Computed values

AlB2-type CrB2 [P6/mmm] | r2SCAN+rVV10 | magnetic moment per atom: 0.67 μB/atom
Fe5Ca [#191] | SCAN | magnetic moment per atom: 2.23 μB/atom
MgVO3 [Cmcm], +0.8% biaxial strain in the (100) plane | PBEsol | magnetic moment per atom: 0.20 μB/atom
GaMn6Ge [#123], +2% biaxial strain in the (100) plane, other dimensions held | r2SCAN | magnetic moment per atom: 0.85 μB/atom
VZrHfS6 [#8], spins alternating (010) planes | r2SCAN+D3(BJ) | magnetic moment per atom: 0.00 μB/atom
CaSb2RuO6 [#146], -1.5% uniaxial strain along [0001] | PBEsol | magnetic moment per atom: 0.20 μB/atom
CuV2O6 [P-1], -1.6% biaxial strain in the (001) plane | r2SCAN | magnetic moment per atom: 0.11 μB/atom
AlPtCo5W [#38] | LDA | magnetic moment per atom: 0.22 μB/atom
FeInO4 [P21/c], on the lattice of RuInO4 | r2SCAN | magnetic moment per atom: 0.52 μB/atom
CoZnAl2 [Cmcm] | HSE03 | magnetic moment per atom: 0.21 μB/atom
FeRuSrO6 [#163], -4.5% biaxial strain in the (0001) plane | HSE06 | magnetic moment per atom: 0.67 μB/atom
Ga2CuFe [#123], -2.4% uniaxial strain along [001] | PBEsol | magnetic moment per atom: 0.35 μB/atom
MnCo2Ga3 [P4/mmm], at 8 GPa | PBEsol | magnetic moment per atom: 0.38 μB/atom
FeRuPt4Ni4 [P4mm], +1.5% biaxial strain in the (110) plane, other dimensions held | r2SCAN | magnetic moment per atom: 0.80 μB/atom
GaInCr8 [#83] | AM05 | magnetic moment per atom: 0.00 μB/atom
AgCo3Ir2 [#156] | r2SCAN | magnetic moment per atom: 1.16 μB/atom
Mn3PO7 [#160] | HSE06 | magnetic moment per atom: 1.09 μB/atom
Ti2WPt3 [P3m1], at 3 GPa | r2SCAN-L | magnetic moment per atom: 0.20 μB/atom
Cu2PtFe [#119] | HSE06 | magnetic moment per atom: 0.94 μB/atom
Li2Ni9Fe [#123] | PBEsol | magnetic moment per atom: 0.61 μB/atom
NiCo6Ge4 [#156] | PBEsol+SOC | magnetic moment per atom: 0.27 μB/atom
In2MnS2Se2 [#5], spins parallel | HSE03 | magnetic moment per atom: 0.71 μB/atom
Ti2Cu3 [I4/mmm] | r2SCAN | magnetic moment per atom: 0.26 μB/atom
AlVSe4 [P2/m] | optB88-vdW | magnetic moment per atom: 0.06 μB/atom
Co12LaB6 [#166] | LDA | magnetic moment per atom: 0.29 μB/atom [expt.: saturation moment per atom 0.285 μB (4 K, at 2 T)]
Sr2FeMoO6 [Fm-3m] | PBEsol | magnetic moment per atom: 0.40 μB/atom [expt.: Sr2FeMoO6 (double perovskite, I4/m): saturation moment per atom 0.3 μB (approximate, low temperature)]
AlCo4Ni3 [#123] | rev-vdW-DF2+SOC | magnetic moment per atom: 0.93 μB/atom
Co4Ir2MoTa [#38] | HSE06 (remark: doubtful: the cell isn't fully relaxed) | magnetic moment per atom: 0.89 μB/atom
MoPt3 [Pm-3m] | r2SCAN+SOC | magnetic moment per atom: 0.52 μB/atom
full-Heusler Co2MnGe | rVV10 | magnetic moment per atom: 1.25 μB/atom [expt.: saturation moment per atom 1.278 μB (saturation magnetisation)]
CuTi3 [#221], on the lattice of Zr3Cu | LAK | magnetic moment per atom: 1.26 μB/atom
CrCu2Br6 [#146], on the lattice of Cu2CrCl6 | rev-vdW-DF2 | magnetic moment per atom: 0.23 μB/atom